compound & symmetry & case & theory & result & experimental value \\
\hline
dicobalt boride & I4/mcm, #140 & under biaxial strain of +3% in the (001) plane, other dimensions fixed & DFT (LDA) & density of states within about 0.2 eV of the Fermi level 1.249 states/eV per atom; spin polarisation near the Fermi level -49.04 %; largest spin moment on one atom 0.784 μB; energy relative to the unstrained cell 33.02 meV/atom; mean in-plane stress, positive in tension 20.00 GPa & unstrained Co2B (tetragonal I4/mcm): ordered moment = 0.76 μB (for Co, magnetization) \\
TaSSe & P-6m2 & on the lattice of ReSSe & r²SCAN+rVV10 & density of states within about 0.2 eV of the Fermi level 0.912 states/eV per atom & - \\
orthorhombic platinum monogermanide & - & -1% axial strain in the [010] direction & DFT-PBE & density of states within about 0.2 eV of the Fermi level 0.260 states/eV per atom; energy relative to the unstrained cell 0.603 meV/atom; uniaxial stress, positive in tension -1.088 GPa & - \\
Hg$_{2}$TeS & R$\bar{3}$m, #166 & - & DFT-PBE & density of states within about 0.2 eV of the Fermi level 0.562 states/eV per atom; mean Fermi velocity 5.444 10⁵ m/s & - \\